First-principles data

Crystal, Space group, System, Method, Remark, Result, measured
MoCoAl5, "P4/mmm, no. 123", -, HSE06, -, atomic volume 14.8 Å^3/atom, -
V2Al, "Cmcm, no. 63", biaxially strained by +2% in the (010) plane, r²SCAN, -, mean density of states in a window of roughly ±0.2 eV centred on EF 0.892 states/eV per atom; strain energy 6.257 meV per atom; average in-plane stress (tensile positive) 3.497 GPa, -
Au2In, Fd-3m, -, PBEsol, doubtful, mean density of states in a window of roughly ±0.2 eV centred on EF 0.449 states/eV per atom, -
BaCaTe2, "P4/mmm, no. 123", fixed SrCaTe2 cell, PBEsol, -, calculated min. direct gap 1.060 eV, -
Pd5Sn, R32, -, r²SCAN+SOC, -, ΔHf -0.34 eV atom⁻¹, -
In2Al3P3Sb2, R3m, -, r²SCAN, -, minimum optical phonon frequency ω_min at the Γ point (imaginary modes negative) 32.29 cm-1, -
Ni2B, I4/mcm, at 8 GPa, SOGGA, -, calculated band-gap energy 0.00 eV, "Ni2B (I4/mcm) at ambient pressure: band gap 0 eV (metallic, no gap)"
TaIrSi, "F-43m, no. 216", -3% uniaxial strain parallel to [111], PBEsol, -, minimum optical phonon frequency ω_min at the Γ point (imaginary modes negative) 202.2 cm-1, -
ZrAuAl, "P6_3/mmc, no. 194", "+3% strain along [11-20], no Poisson relaxation", HSE06, -, calculated band-gap energy 0.00 eV, -
lead sesquioxide, "P2_1/c, no. 14", +1% uniaxial strain parallel to [100], r²SCAN, -, ε(0) 26.5, "unstrained Pb2O3 (P21/c): static permittivity 15 (powder, 300 K, dielectric measurement)"
In2SnS5, P1, -, r²SCAN, without LO-TO splitting, highest optical phonon frequency at Γ 384 cm-1, -
K2LiAs, "R3m, no. 160", -, PET-OMat-S (machine-learned potential), doubtful: it relaxed to a cell whose proportions differ from the given one's by over 8%, c44 5.57 GPa; Hill-averaged Poisson ratio 0.183; polycrystalline P-wave velocity 3.124 km/s; polycrystalline transverse sound velocity 1.946 km/s; Debye temperature from elastic wave velocities 198.9 K, -
YTeF, P63mc, on the lattice of YSeF, r²SCAN, -, "minimum optical phonon frequency ω_min at the Γ point (imaginary modes negative) -26.55 cm-1; relative permittivity εr (electronic contribution, averaged over directions) 6.165; long-wavelength index of refraction (isotropic average) 2.483", -
IrAgZn4Si2, P-6m2, -, HSE06, -, calculated band-gap energy 0.00 eV, -
CsAuAlF6, "C2, no. 5", -, PBEsol, without LO-TO splitting, highest optical phonon frequency at Γ 632 cm-1, -
BSeCl, "Amm2, no. 38", +1% uniaxial strain parallel to [010], LDA, -, strain energy 0.074 meV per atom; uniaxial normal stress (compression negative) 0.159 GPa, -
MgLu3O, "R-3m, no. 166", fixed MgGd3O cell, PBEsol+SOC, -, mean density of states in a window of roughly ±0.4 eV centred on EF 0.763 states/eV per atom, -
VTaRh6, "P4/mmm, no. 123", -, LDA, -, atomic volume 13.5 Å^3/atom, -
Zr3Ti3Te4, "Amm2, no. 38", -, HSE06+D3(BJ), doubtful, mean density of states in a window of roughly ±0.2 eV centred on EF 0.300 states/eV per atom, -
Mn7Al2, "P-3m1, no. 164", -, HSE06, -, total magnetic moment per atom 3.22 μ_B/atom, -
InGa5Sb6, P-4m2, -, PBEsol, without LO-TO splitting, highest optical phonon frequency at Γ 220 cm-1, -
Cs2RuBr2Cl4, "I4/mmm, no. 139", -, r²SCAN, "doubtful: the run may have ended in a false, metastable or unconverged electronic or spin state", mean density of states in a window of roughly ±0.4 eV centred on EF 0.354 states/eV per atom; spin polarisation near the Fermi level -99.56 %; ω_max(Γ) of the simulation cell 309.9 cm-1, -
GaBNSb, "P3m1, no. 156", -, r²SCAN, doubtful, polarization-averaged intraband plasma energy 2.704 eV; free-carrier plasma energy in the c direction 1.966 eV; (ρλ)_c 78.94 10⁻¹⁶ Ω m², -
Cu2NiSiSe2Te2, "C2, no. 5", -, r²SCAN+rVV10, -, calculated band-gap energy 0.00 eV, -
Y6Zn3AlGa2, "Immm, no. 71", -, PBEsol, -, compression modulus 70 GPa, -
CoRh2Pt, "I-4m2, no. 119", fixed RuRh2Pt cell, SevenNet-0 (machine-learned potential), -, minimum optical phonon frequency ω_min at the Γ point (imaginary modes negative) 86.38 cm-1, -
Nb2Sn, "Cmmm, no. 65", -, HISS+SOC, -, calculated band-gap energy 0.00 eV, -
Rb3TlSi2Se6, "P1, no. 1", -, r²SCAN, -, volumetric mass density 4.135 g cm⁻³; avg. NN distance rNN 2.613 Å; a 7.104 Å; lattice parameter b 7.701 Å; cell parameter along the c axis 8.963 Å; average distance between Tl and its 8 nearest neighbours 3.531 Å, -
Ti2CuB2, Cmmm, -, r²SCAN, -, mean density of states in a window of roughly ±0.2 eV centred on EF 0.382 states/eV per atom; polarization-averaged intraband plasma energy 3.924 eV; (ρλ)_avg over directions 13.98 10⁻¹⁶ Ω m², -
W4SeTe7, "Cm, no. 8", -, r²SCAN+rVV10, -, shortest bond length from Te to its first coordination sphere 2.716 Å; maximum first-shell Te–neighbour separation r_max 2.737 Å, -
ScNbO4, P21/c, -, HSE06+BSE, -, binding energy Eb of the lowest-energy direct exciton 0.438 eV; index of refraction at 589 nm (excitons included) 2.381, -
scheelite-type calcium tungstate, -, -, r²SCAN, without LO-TO splitting, highest optical phonon frequency at Γ 926 cm-1, "highest zone-centre phonon 912 cm⁻¹ (scheelite, single crystal, Raman, Ag mode)"